Computed values

DFT-PBEsol gives Zr2NbCN2 (space group Cm) (56% unlike-species pairs, Cm ordering) a ΔE_f of -1.0 eV/atom.
rev-vdW-DF2 gives Hf4Al2CN (space group P-3m1) (remark: doubtful: it includes the strain energy of another functional's geometry) a ΔE_f of -1.0 eV/atom.
PET-MAD-S 1.6+D3(BJ) (machine-learned potential) predicts that Ge3Si3N8 (space group P-6) has a ΔE_f of -0.8 eV/atom.
DFT-PBE predicts that C3Hf3N8 (space group Imm2) (remark: doubtful) has a ΔE_f of -0.1 eV/atom.
PBE+D3(BJ) gives PbBi6S10 (space group R-3m) a ΔE_f of -0.5 eV/atom.
vdW-DF gives Nb2S2SeTe (space group P3m1) a ΔE_f of -0.9 eV/atom.
PBEsol+D3(BJ) predicts that In5AlP6 (space group P3m1) has a ΔE_f of -0.2 eV/atom.
Measurements on YTaO4 (C2/c) find a formation enthalpy of -2067 kJ/mol, or -3.571 eV/atom (powder, 298 K, oxide melt solution calorimetry). DFT-PBE gives M-YTaO4 (space group C2/c) (remark: doubtful: it includes the strain energy of another functional's geometry) a ΔE_f of -3.3 eV/atom.
MACE-MPA-0 (machine-learned potential) predicts that Ga3AlAs3Sb (space group Cm) has a ΔE_f of -0.3 eV/atom.
DFT-PBEsol predicts that NiCu7In4 (space group P-3m1) has a ΔE_f of 0.0 eV/atom.
MACE-MPA-0 (machine-learned potential) predicts that InB2N3 (space group Fmm2) (remark: doubtful: it includes the strain energy of another functional's geometry) has a ΔE_f of -0.4 eV/atom.
DFT-r2SCAN gives Nb3RuCN2 (space group I4mm) a ΔE_f of -0.6 eV/atom.
revTPSS predicts that NaAg4Br5 (space group C2/m) (remark: doubtful: it includes the strain energy of another functional's geometry) has a ΔE_f of -0.5 eV/atom.
DFT-PBE predicts that ZnNiO2 (space group C2/m) (remark: not the ground state; doubtful: it includes the strain energy of another functional's geometry) has a ΔE_f of -1.0 eV/atom.
PET-OMat-S (machine-learned potential) gives Ag2CuSn (space group Fm-3m) a ΔE_f of 0.1 eV/atom.
DFT-PBE gives Ga2AlInN2As2 (space group P3m1) a ΔE_f of 0.0 eV/atom.